DFT results

Crystal, Symmetry, Case, lab value, Method, Remark, Highest zone-center phonon [cm-1]
PbB2SiO6, #148, -, -, HSE, without LO-TO splitting, 1275
BeCu2SnTe4, I-4, -1.6% uniaxial strain along [100], -, GGA-PBEsol, without LO-TO splitting, 441
CsZnGaF6, P312, on the lattice of CsZnAlF6, -, r²SCAN, without LO-TO splitting, 530
PbS, P21/m, at 1.5 GPa, "PbS (Fm-3m) at ambient pressure: highest zone-centre phonon 65.04 cm⁻¹ (300 K, zone-centre TO phonon)", GGA-PBEsol, without LO-TO splitting, 255
Zn2SSe, I-42d, -, -, GGA-PBEsol, without LO-TO splitting, 314
RuPtAl2, #47, -, -, GGA-PBEsol, without LO-TO splitting, 405
delafossite copper gallium oxide, -, "uniaxial strain ∥ [0001]: +1.6%, transverse dimensions constant", "unstrained CuGaO2 (rhombohedral delafossite, R-3m): highest zone-centre phonon 729 cm⁻¹ (Raman spectroscopy)", r²SCAN, without LO-TO splitting, 696
Cr7Ge, #200, "+1% biaxial strain parallel to (001), zero out-of-plane strain", -, PET-OMat-S (machine-learned potential), without LO-TO splitting, 303
tetragonal diplatinum silicide, -, +2.4% isotropic strain within the (100) plane, -, BLYP, without LO-TO splitting, 272
Na2AlGaS4, #121, -, -, r²SCAN, without LO-TO splitting, 464
RbLiSnCl6, P312, -, -, PET-OMat-S (machine-learned potential), without LO-TO splitting, 300
Rb2MgSiTe4, #121, -, -, r²SCAN, without LO-TO splitting, 351
A15 V3Pt, #223, +1.6% isotropic strain within the (001) plane, -, MEAM (force field), without LO-TO splitting, 263
HfZrTi2As2, #107, at 5 GPa, -, r²SCAN, without LO-TO splitting, 374
ordered Cd0.2Zn0.8O, #160, -, -, r²SCAN, without LO-TO splitting, 586
monoclinic HfO2, P21/c, +1% biaxial strain in the (010) plane, "unstrained HfO2 (monoclinic, P21/c): highest zone-centre phonon 774 cm⁻¹ (highest Raman-active mode, Raman spectroscopy)", r²SCAN, without LO-TO splitting, 780
SrCdSn, #186, -, -, GGA-PBEsol, without LO-TO splitting, 150
Cu4As, #87, "ε_[110] = +1.2%, uniaxial", -, GGA-PBEsol, without LO-TO splitting, 209
TiIrCu2, #123, -, -, GGA-PBEsol, without LO-TO splitting, 269
HfPt8, #139, -, -, r²SCAN, without LO-TO splitting, 169
NbAu3, #129, lattice parameters set to VAu3 values, -, r²SCAN, without LO-TO splitting, 238
CsPb2F5, #139, -, -, GGA-PBEsol, without LO-TO splitting, 314
mercury(II) molybdate, #15, -, -, r2SCAN+D3(BJ)-ATM, without LO-TO splitting, 931
HgZnSTe, #24, "ε_[001] = +0.75%, uniaxial", -, GGA-PBEsol, without LO-TO splitting, 294